Calculations on HfBa2O4 in I4/mmm with PET-OMAD-S (machine-learned potential) yield an arithmetic mean of the Voigt and Reuss shear moduli of 59.78 GPa, a VRH-averaged elastic modulus E of 152.6 GPa, an elastic constant C11 of 232.5 GPa, an elastic constant C12 of 55.92 GPa, an elastic constant C13 of 65.50 GPa and an elastic constant C33 of 187.9 GPa. Calculations on Sn2TiIn3O6 in C2/m (ordering with C2/m symmetry, 67% of pairs unlike) with PBEsol yield an atomic volume of 15.1 Å³/atom. With HSE06, we obtain for Au2Ba in Cmmm an atomic volume of 28.8 Å³/atom. As measured, Au2Ba (P6/mmm) has a volume of 27.44 Å³/atom (diffraction). With PET-OMat-S (machine-learned potential), we obtain for Bi2ZnK2Cs2 in R-3m an atomic volume of 51.4 Å³/atom. Calculations on Rb2GeBr4 in I4/mmm with HSE06 yield an atomic volume of 37.5 Å³/atom. Calculations on ZnIrBa2O6 in Fm-3m with PBEsol (remark: without LO-TO splitting) yield an ω_max(Γ) of 732 cm^-1. Calculations on Al7P2As3Bi2 in R3m with HSE06 yield a calculated minimum vertical band gap of 0.404 eV. With r²SCAN, we obtain for MgPd5Cd2 in I4/mmm an elastic constant C33 of 147.7 GPa, an elastic constant C44 of 82.35 GPa, a Poisson's ratio (Hill) of 0.365, a longitudinal acoustic velocity (polycrystalline average) of 4.319 km s⁻¹, a shear sound speed (polycrystalline) of 1.993 km s⁻¹ and a θD^el of 264.9 K.